With PBE+D3(BJ), we obtain for a sheet of InS in C2/m (3 layers) a valence band maximum below the vacuum level of 5.8 eV.
With PBE0, we obtain for tetragonal ordered Mg<sub>2</sub>Si<sub>0.5</sub>Ge<sub>0.5</sub> in P4/mmm, No. 123 a theoretical largest E<sub>g</sub> near the Fermi energy of 1.110 eV and a theoretical HOMO-LUMO gap of 1.110 eV.
Calculations on ZnGePAs in R3m with optB86b-vdW yield a density of states within about 0.2 eV of the Fermi energy of 0.234 states/eV per atom and an average electron speed at the Fermi level of 4.252 10⁵ m/s.
Calculations on a 2D form of monoclinic niobium oxide diiodide in C2, No. 5 (1 layer) with r²SCAN+rVV10 yield an electron affinity (EA) of 4.4 eV.
Calculations on monoclinic NbMoAs<sub>4</sub> in C2/m, No. 12 with PBE yield a cell parameter a of 9.182 Å, a b of 3.417 Å, a unit cell dimension c of 6.837 Å, a ρ<sub>calc</sub> of 8.142 g/cm3, an average distance from each atom to its closest neighbor of 2.773 Å and a conventional-cell β of 111.7 degrees.
With PBE, we obtain for rhombohedral GeSb<sub>2</sub>Se<sub>2</sub>Te<sub>2</sub> in R3m, No. 160 (remark: doubtful: it includes the strain energy of another functional's geometry) a ΔH<sub>f</sub> of -0.2 eV per atom.
With PBEsol, we obtain for Al2Cu in Pmmm a volume of 14 Å³ per atom. As measured, Al2Cu (I4/mcm) has a volume of 14.96 Å³/atom (diffraction).
Calculations on hexagonal GST in P-3m1, No. 164 with r2SCAN yield a theoretical largest E<sub>g</sub> near the Fermi energy of 0.219 eV and a theoretical HOMO-LUMO gap of 0.219 eV. Experimentally, it has an optical gap of 0.5 eV (hexagonal).
With PET-OMAD-S (machine-learned potential), we obtain for the neutral V<sub>Au</sub> defect in rhombohedral PdAu in R-3m, No. 166 (32-atom cell, Au-rich) a formation energy E<sub>f</sub> of 1.3 eV.
Calculations on the (11-20) surface of CaAlAs in P3m1 (9.9 Å film) with PBEsol yield a valence band maximum below the vacuum level of 3.7 eV.
With PET-OMAD-S (machine-learned potential), we obtain for Pb3S2Se in Imm2 (remark: doubtful) a compression modulus of 51 GPa.
With PBEsol, we obtain for rhombohedral Zn<sub>2</sub>HfGeO<sub>6</sub> in R3, No. 146 a CBM effective mass of 0.30 m_0.